Calculated properties

crystal & space group & method & volume [Å³ per atom] & experiment \\
\hline
ZrMo$_{6}$P$_{4}$ & P$\bar{6}$m2 & r2SCAN & 14.8 & - \\
HfPd8Al2 & Immm & PBEsol & 15.1 & - \\
Pd$_{3}$NiZn$_{2}$ & Cmmm & PBEsol & 13.3 & - \\
MgYHgTl & Imm2 & PBEsol & 23.3 & - \\
MgAu$_{2}$F$_{8}$ & C2/m & r2SCAN+rVV10 & 13.4 & MgAu2F8 (P21/c): volume 14.02 Å³/atom (diffraction) \\
HgS (mercury sulfide) & Cmc2$_{1}$ & MACE-MPA-0 (machine-learned potential) & 27.2 & HgS (F-43m): volume 25.05 Å³/atom (diffraction) \\
Zn$_{2}$SnGeAs$_{4}$ & I$\bar{4}$ & PBEsol & 23.7 & - \\
Ba$_{2}$GeBi$_{2}$ & C2/m & r2SCAN & 37.6 & - \\
ordered HgS$_{0.5}$Te$_{0.5}$ & Fdd2 & LDA & 28.9 & - \\
Ti$_{2}$MoPd & Fm$\bar{3}$m & EAM (force field) & 16.9 & - \\
Co$_{3}$Ni & P$\bar{6}$m2 & PBEsol & 10.4 & - \\
Ca$_{3}$Zn$_{2}$Cd$_{2}$ & Immm & HSE06 & 27.1 & - \\